Q: What does BLYP give for CrS (P63/mmc) (remark: not the ground state; doubtful)?
A: The atomic volume is 16.9 Å³/atom.
Experiment gives it a volume of 14.81 Å³/atom (diffraction).